filled β-cristobalite-type CsTaN2: theory against experiment

Band gap: calculated: TASK 2.89 eV; DFT (r2SCAN) 2.52 eV; DFT (LDA) 2.13 eV; LAK 2.71 eV; r2SCAN+rVV10 2.54 eV; WC 2.13 eV; optB88-vdW 2.07 eV; N12-SX 3.26 eV; DFT-PBE 2.14 eV; DFT-PBEsol 2.11 eV; hybrid DFT (HSE06) 3.14 eV; r2SCAN0 4.04 eV; mBJ 2.83 eV | measured: 2.2 eV (powder, diffuse reflectance)
Lattice constant a: calculated: hybrid DFT (HSE06) 8.882 Å | measured: 8.743 Å; 8.779 Å (293 K, powder X-ray diffraction)